First-principles data

crystal	symmetry	case	experimental value	functional	remark	result
cubic BiNbBaNaO6	F-43m	under 16 GPa	-	PBEsol	-	density of states within about 0.2 eV of the Fermi level 0.163 states/eV per atom
Cs2TiCl6	Fm-3m	-	volume = 29.64 Å³/atom (diffraction)	PET-MAD-S 1.6 (machine-learned potential)	-	volume 30.4 Å³/atom
rhombohedral Al10CuMo	R-3	-	-	EAM (force field)	-	shear modulus (Hill average) 26.25 GPa; Young's modulus (Hill average) 70.77 GPa; elastic constant C11 125.9 GPa; elastic constant C12 65.71 GPa; elastic constant C13 51.73 GPa; elastic constant C33 111.2 GPa
monoclinic ordered Sn0.25Ge0.5Si0.25O2	P2/m	(001) plane strained biaxially by +1%	-	rigid-ion Morse (force field)	-	volume 9.8 Å³/atom
cubic MnLi4F7	F-43m	-	-	PBEsol	-	volume 12.3 Å³/atom
β-Ti	-	-	shear modulus = 15.3 GPa (β (bcc), 1273 K, average computed from measured single-crystal constants); Ti (hcp, P63/mmc): Poisson's ratio = 0.321; Ti (α, hcp, P63/mmc): Young's modulus = 116 GPa (annealed)	EAM (force field)	doubtful: the cell is unstable against strain in DFT	shear modulus (Hill average) 30.45 GPa; Young's modulus (Hill average) 83.81 GPa; elastic constant C11 120.1 GPa; elastic constant C12 109.2 GPa; elastic constant C44 77.30 GPa; Poisson's ratio (Hill average) 0.376
tetragonal PbHfO4	P-4m2	under 5 GPa	-	GW (G0W0@PBE)	-	computed band gap 0.96 eV
orthorhombic PdLi2O2	Immm	-	-	PBEsol	-	formation energy -1.39 eV/atom